DFT results

| Compound | Symmetry | Case | Theory | Remark | Computed band gap [eV] | experimental value |
|---|---|---|---|---|---|---|
| orthorhombic Co1 Hf2 Ni1 | Amm2 | - | LDA | - | 0.00 | - |
| orthorhombic Pt1 Si2 Ti1 | Cmcm | - | r2SCAN+SOC | - | 0.00 | - |
| rhombohedral Ga2 O5 Zn2 | R3m | - | TASK | - | 2.61 | - |
| trigonal Gd1 Lu1 O3 | P3m1 | superlattice with a 1 + 1 repeat | r2SCANh | - | 5.53 | - |
| Mg2RuCu | P4/mmm | - | HSE12s | - | 0.00 | - |
| trigonal Ag1 Al2 La1 Pd2 | P-3m1 | - | r2SCAN+SOC | - | 0.00 | - |
| hexagonal Al1 Hf1 Ti6 | P-6m2 | superlattice with a 1 + 1 repeat | AM05 | - | 0.00 | - |
| tetragonal Cs2 H2 Pt1 | I4/mmm | - | DD-r2SCANH | - | 2.94 | - |
| fergusonite lutetium niobate | C2/c | - | PBEsol | - | 3.55 | - |
| monoclinic Au1 La2 Li1 O2 S1 Te1 | Pm | superlattice with a 2 + 2 repeat | r2SCAN | - | 1.64 | - |
| rhombohedral ordered Hf2Zr1.5Ti1.5Rh | R-3m | superlattice with a 1 + 1 repeat | MGGAC | - | 0.00 | - |
| tetragonal Co3 Pt1 | I4/mmm | - | PBEsol+DMFT | - | 0.00 | - |
| monoclinic C2 Cr1 Hf1 N2 Ti2 | Cm | superlattice with a 2 + 2 repeat | HSE06 | - | 0.00 | - |
| Mg2Cd4S4TeSe | Cm | - | HSE06 | - | 1.37 | - |
| monoclinic C3 Nb2 Ti2 | C2/m | - | r2SCAN | - | 0.00 | - |
| trigonal Cu1 Ni2 | P-3m1 | - | PBEsol+DMFT | - | 0.00 | - |
| rhombohedral Hf3 Se2 Te4 Ti3 | R32 | superlattice with a 1 + 1 repeat | r2SCAN | - | 0.00 | - |
| trigonal ordered CuAl0.5Ga0.5O2 | P-3m1 | superlattice with a 1 + 1 repeat | PBE0 | - | 3.63 | CuAl0.5Ga0.5O2 (alloy, R-3m): band gap 2.84 eV (optical absorption) |
| tetragonal Si1 Ta1 Ti1 | P4/mbm | superlattice with a 1 + 1 repeat | HSE03 | - | 0.00 | - |
| trigonal Mn1 O2 S2 Sr2 Zn1 | P3m1 | - | HSE06 | - | 2.57 | - |
| tetragonal Cu2 Mo1 Ta1 Ti2 | P4mm | superlattice with a 1 + 1 repeat | LDA | - | 0.00 | - |
| orthorhombic indium monosulfide | Pnnm | - | PBEsol | - | 0.82 | band gap 2.11 eV (orthorhombic, single crystal, 10 K, optical absorption) |
| Co2Ni2In2BiSb | Pm | 2 + 2 superlattice | vdW-DF-C09 | - | 0.00 | - |
| alpha-tin monoxide | P4/nmm | - | HSE06+D3(BJ) | - | 0.29 | band gap 0.7 eV |
| monoclinic F2 S1 Sc2 Se1 | P2_1/m | superlattice with a 2 + 2 repeat | HSE06 | - | 1.33 | - |
| tetragonal O1 Rh1 Sr1 | P4_2/mmc | - | r2SCAN | - | 0.00 | - |
| trigonal Al2 As1 Bi1 Cs2 H2 | P3m1 | superlattice with a 1 + 1 repeat | HSE06 | - | 0.59 | - |
| tetragonal Br2 Cl2 Mn1 Rb2 | I4/mmm | superlattice with a 1 + 1 repeat | PBEsol+SOC | not the ground state | 0.88 | - |
| tetragonal Al2 Co1 Ti2 | I4mm | - | LAK | - | 0.00 | - |
| tetragonal Co1 Pt2 | I4/mmm | - | PBEsol+DMFT | - | 0.00 | - |
| BSe | - | sheet, two layers, parallel, Se over Se | HISS | - | 3.76 | - |
| orthorhombic Co1 Ru2 Sc3 | Cmmm | - | HISS | - | 0.00 | - |